With r2SCAN meta-GGA, we obtain for cubic MgAuPtAl (space group F-43m) (on the lattice of MgRhPtAl) an electron-phonon coupling parameter of 0.412 and a mean free path of electrons at 300 K of 19.90 nm.
Calculations on cubic Zr6In2N (space group Fm-3m) (on the lattice of Ti6In2N) with DFT (PBEsol) (remark: doubtful) yield an electron-phonon coupling parameter of 1.502 and a mean free path of electrons at 300 K of 1.190 nm.
Calculations on orthorhombic Y2HfNiCu2Al3 (space group Amm2) with r2SCAN meta-GGA yield an electron-phonon coupling parameter of 0.504 and a mean free path of electrons at 300 K of 3.689 nm.
Calculations on orthorhombic Mo2C (space group Pnnm) (on the lattice of Nb2C) with DFT (PBEsol) yield an electron-phonon coupling parameter of 0.788 and a mean free path of electrons at 300 K of 2.827 nm. When unstrained Mo2C (Pbcn) is measured, the electron–phonon coupling constant is 0.51 (polycrystal, by McMillan's formula, inverted McMillan formula).